Simulation summary

1. ZrHf2Se6 [P-3m1], biaxially strained by -2% in the (0001) plane: PBE+D3(BJ) strain perpendicular to the (0001) plane 0.748 %
2. Ti3Al5 [Pmmm]: PBEsol V/N 15.6 Å³/atom
3. HfNF [F-43m], uniaxial [111] strain of -3.6%, laterally clamped: LDA calculated min. direct gap 4.283 eV
4. CdHgZn2S4 [P3m1], +2% biaxial strain in the (0001) plane: Stillinger-Weber (force field) V/N 22.7 Å³/atom
5. ordered GaSe0.5S0.5 [P-6m2]: PET-OMAD-S+D3(BJ) (machine-learned potential) (remark: without LO-TO splitting) highest Γ-point phonon frequency 348 cm-1 [measured: GaSe0.5S0.5 (alloy, layered hexagonal, P63/mmc): highest zone-centre phonon 340 cm⁻¹ (Raman spectroscopy)]
6. Li9Ge4 [P63/mmc]: PBE electronic density of states near the Fermi level (within about 0.4 eV) 0.205 states/eV per atom
7. ordered CdSe0.5Te0.5 [R3m], biaxially strained by -3% in the (0001) plane: PBE strain perpendicular to the (0001) plane 2.479 %
8. WC-type niobium(III) nitride [P-6m2]: MACE-MPA-0 (machine-learned potential) incompressibility 408 GPa [measured: NbN (hexagonal epsilon-NbN, P63/mmc): bulk modulus 360 GPa (powder, synchrotron XRD in diamond-anvil cell)]
9. NbScCa2O6 [P4/mmm]: PBE (remark: doubtful) directionally averaged hole effective mass (harmonic mean) 1.393 mₑ
10. rutile germanium(IV) oxide [P42/mnm]: revPBE+D3 calculated band gap 0.79 eV [measured: band gap 4.68 eV (rutile, 10 K, optical absorption)]
11. ScNbO4 [P-4m2]: HSE03 calculated band gap 3.09 eV [measured: ScNbO4 (monoclinic wolframite-type, P2/c): band gap 4.8 eV (powder, UV-vis diffuse reflectance)]
12. ordered Mg0.25Zn0.75O [I-42m], biaxially strained by +1.2% in the (001) plane: PBE0@PBE calculated band gap 3.78 eV [measured: Mg0.25Zn0.75O (alloy, P63mc): band gap 3.83 eV (film, optical absorption)]
13. rock-salt SrTe [Fm-3m], -1.2% biaxial strain in the (111) plane: PBEsol energy relative to the unstrained structure 1.897 meV per atom, half-trace of the in-plane stress tensor (compression negative) -0.710 GPa
14. SnPbCTe [R3m]: LDA V/N 28.4 Å³/atom
15. Al2TeS [Fmmm]: PBEsol enthalpy of formation -0.33 eV per atom
16. PbSnZr2Ba4O12 [I4/mmm], shear strain of +3.38% between the [110] and [001] directions: SevenNet-l3i5 (machine-learned potential) energy relative to the unstrained structure 4.099 meV per atom, shearing stress 2.520 GPa